Computed values

GaRbBr3 in C2/m by DD-RSH-CAM → calculated band gap 5.83 eV
Al7Ag in Cmmm by BEEF-vdW → calculated band gap 0.00 eV
KScC2O6 in R-3 by HSE06 hybrid DFT → calculated band gap 5.83 eV
In2SrO4 in Pnma, +1.6% biaxial strain in the (001) plane by PBE0 → calculated band gap 4.02 eV [measured: unstrained In2SrO4 (tunnel structure, Pnma): band gap = 3.6 eV]
Y5Te in P4/mmm by GGA-PBEsol → calculated band gap 0.00 eV
K2SiN2 in I4/mmm by GGA-PBEsol → calculated band gap 0.71 eV
Mo2CuAl in P4/mmm by HSE03 → calculated band gap 0.00 eV
ordered Ge0.75Si0.25 in P-4m2, -1.5% uniaxial strain along [001] by HSE06 hybrid DFT → calculated band gap 0.88 eV
PbS in R-3m, on the lattice of HgS by SCAN+rVV10 → calculated band gap 0.00 eV [measured: unstrained PbS (galena, Fm-3m): band gap = 0.4 eV]
YIn3Sc2N6 in C2/m by GGA-PBEsol → calculated band gap 1.95 eV
TlRb2CO3F in P2_1/m by GGA-PBEsol → calculated band gap 3.56 eV
PbSrS2O8 in P-3m1 by HSE06 hybrid DFT → calculated band gap 5.47 eV
GaAl3S2Te4 in P1 by GGA-PBEsol → calculated band gap 1.74 eV
Lu2S2Te in Immm, on the lattice of Sc2S2Te by r2SCAN0 → calculated band gap 2.73 eV
Li2TeIBr5 in Cm by HSE06+D3 → calculated band gap 2.80 eV
PbTe in P6_3/mmc, -2.4% biaxial strain in the (11-20) plane by LC-ωPBE+SOC → calculated band gap 2.97 eV [measured: unstrained PbTe (Fm-3m): band gap = 0.29 eV (powder, diffuse reflectance)]
MgO2 in Immm by HISS → calculated band gap 5.44 eV [measured: MgO2 (Pa-3): optical gap = 4.41 eV (nanostructure, UV-Vis absorption)]
Fe2Gd in Fd-3m by PBEsol+SOC (remark: not the ground state) → calculated band gap 0.00 eV
LaMgGa2Al in I-4m2 by r2SCAN meta-GGA → calculated band gap 0.00 eV
Ti4Te3Se in C2 by HSE06 hybrid DFT → calculated band gap 0.00 eV
Ga6Se5S in P3m1 by M11 → calculated band gap 6.07 eV
Ga4AsPSb2 in I-4, +0.5% uniaxial strain along [100] by HSE06 hybrid DFT → calculated band gap 1.21 eV
ScSbSe3 in P2_1/m, +2% uniaxial strain along [100] by DD-RSH-CAM → calculated band gap 1.21 eV
PtSnS2Se in C2/m by HSE06 hybrid DFT → calculated band gap 1.66 eV
BSi2As in I-42d by vdW-DF2 → calculated band gap 0.41 eV
ZnMg4S2Se3 in Imm2 by r2SCAN+D4 → calculated band gap 3.24 eV
ordered Cd0.2Hg0.8Se in I-4 by HISS+SOC → calculated band gap 0.37 eV
ZrHfLa2N2O4 in C2 by DD-RSH-CAM+SOC → calculated band gap 3.96 eV
PH2F3 in Cmcm, at 2 GPa by GLLB-SC → calculated band gap 10.62 eV
BiCuMgK3O6 in C2 by PBEsol+DMFT → calculated band gap 2.67 eV
Ga3Sb2 in P-3m1 by HSE06 hybrid DFT → calculated band gap 0.00 eV
LaKSe2 in P-3m1 by GW (G₀W₀@HSE06) → calculated band gap 3.72 eV